r2SCANh gives MgZnSSe [Pmm2] (+2% strain along the [001] axis, no transverse cell relaxation) a calculated smallest direct gap of 3.045 eV.
PBE+D3(BJ) gives NbMoN₂I₂ [P-6m2] a calculated band gap of 0.00 eV.
PET-OMat-S (machine-learned potential) gives face-centered cubic Ir a longitudinal speed of sound in a polycrystal of 5.311 km/s, a transverse speed of sound in a polycrystal of 3.122 km/s and an elastic Debye temperature of 422.3 K. In the lab, it shows a longitudinal speed of sound of 5.38 km/s (298 K), a transverse speed of sound of 3.29 km/s (polycrystal) and a Debye temperature of 420 K (calorimetric, fit of specific heat).
DFT (PBE) predicts that ordered Hf₀.₇₅Zr₀.₂₅O₂ [Amm2] (shear strain of +3.6% between the [010] and [100] directions) has a calculated band gap of 4.31 eV.
PET-OMAD-S (machine-learned potential) gives rutile VO2 [P42/mnm] a volume of 9.5 Å³/atom. Measurements on it find a volume of 9.77 Å³/atom (diffraction).
DFT (PBE) gives Pt2SbAs [P-6m2] a calculated band gap of 0.00 eV.
PET-MAD-S 1.6 (machine-learned potential) gives KLaZrTiO6 [I-4] (+1.5% biaxial strain in the (001) plane) a volume of 13.1 Å³/atom.
HSE06@PBE gives a sheet of SnBi2Te4 an ionization energy of 4.99 eV.
HSE06 hybrid DFT predicts that BaSr₂Pb₃O₉ [P-3m1] (in the BaSr₂Ti₃O₉ lattice) has a calculated smallest direct gap of 2.381 eV.
DFT (PBE) predicts that HfSi₃O₈ [P3m1] (remark: doubtful: it includes the strain energy of another functional's geometry) has an energy of formation of -2.89 eV/atom.
DFT (PBEsol) predicts that Al₂CS [R3m] ((0001) plane strained biaxially by -3%) has a volume of 14.6 Å³/atom.
DFT (PBEsol) gives Sr2NbRuO6 [P4/mcc] an energy of formation of -2.54 eV/atom.
DFT (PBE) predicts that Sn₆SSe₅ [P2/m] has an energy of formation of -0.43 eV/atom.
PET-OMat-S (machine-learned potential) predicts that YScGaN₃ [P3m1] has an energy of formation of -1.19 eV/atom.
LAK predicts that ordered GaP₀.₈As₀.₂ [I-4m2] has a hole mass (harmonic mean over directions) of 0.249 m_e.
HSE06 hybrid DFT gives ordered Bi₂S₁.₅Te₁.₅ [C2/m] (remark: doubtful: the step to a band edge, which was taken from another method's bands, may not hold here) a calculated band gap of 0.00 eV. Experiment gives Bi2S1.5Te1.5 (alloy, R-3m) a band gap of 0.2 eV (ARPES at 10-80 K).
DFT (PBE) gives GaSc₂BBi₄ [P3m1] (remark: doubtful) a density of states within about 0.2 eV of the Fermi level of 0.164 states/eV per atom.
DFT (PBE) predicts that Y₆CoNi [Pmc2₁] has an energy of formation of -0.20 eV/atom.
DFT (PBE) gives In5Al2PAs6 [Imm2] (-1.5% biaxial strain in the (001) plane) a mean electron mass of 0.03 m_e.
r2SCAN meta-GGA predicts that ordered Sn₀.₁₂₅Ge₀.₁₂₅Si₀.₇₅ [Amm2] (+0.8% axial strain in the [010] direction) has a longest distance from Sn to its first shell of neighbours of 2.543 Å and a mean transverse strain of -0.166 %.
PET-OMat-S (machine-learned potential) predicts that ZrTi2PtSi4 [Pm] (remark: without LO-TO splitting) has a top optical phonon of 383 cm-1.
GLLB-SC predicts that AgGaSeTe [Cc] (-2.4% biaxial strain in the (001) plane) has a mean electron mass of 0.07 m_e.
non-SCC DFTB (tight binding) gives SiO₂ [Fd-3m] (+2.4% strain along the [001] axis, no transverse cell relaxation) an energy relative to the unstrained cell of 5.798 meV/atom and a uniaxial stress, positive in tension of 4.749 GPa.
PBE+D3(BJ) predicts that MoW₃S₆Se₂ [Cm] (-1.6% axial strain in the [001] direction) has a lattice constant a of 25.20 Å, a lattice constant b of 3.194 Å, a lattice constant c of 5.425 Å, a density of 7.771 g/cm³, a mean distance to the nearest neighbour of 2.415 Å and a shortest distance from S to its first shell of neighbours of 2.384 Å.
DFT (PBE) gives CuIn₂Al₃O₈ [Cm] a volume of 11.4 Å³/atom.
DFT (PBE) gives Ti₂O₃ [R-3m] (under 3 GPa pressure) a lowest optical phonon at the zone centre (negative if imaginary) of -166.9 cm⁻¹.
r2SCAN+rVV10 predicts that Hg3Sb2P4 [P-43m] has a calculated band gap of 0.00 eV.
SevenNet-0 (machine-learned potential) gives Ga₄Al₂N₅As [P3m1] an elastic constant C44 of 23.01 GPa, a Poisson's ratio (Hill average) of 0.329, a longitudinal speed of sound in a polycrystal of 5.742 km/s, a transverse speed of sound in a polycrystal of 2.898 km/s and an elastic Debye temperature of 410.5 K.
DFT (PBEsol) gives PbNbO₃ [I4/m] an energy of formation of -1.99 eV/atom.
MACE-MPA-0+D3(BJ) (machine-learned potential) predicts that Cs₂SnSe₃ [C2/m] has a volume of 39.2 Å³/atom. When Cs2SnSe3 (C2/m) is measured, the volume is 41.20 Å³/atom (diffraction).
DFT (PBE) gives PtSb [P63/mmc] (on the lattice of PtBi) a calculated band gap of 0.00 eV. In the lab, unstrained PtSb (B8_1, P63/mmc) shows a band gap of 0 eV (a metal, no gap).
DFT (PBEsol) predicts that YSc₂InN₄ [I4/mmm] (remark: doubtful) has a static permittivity of 117.2.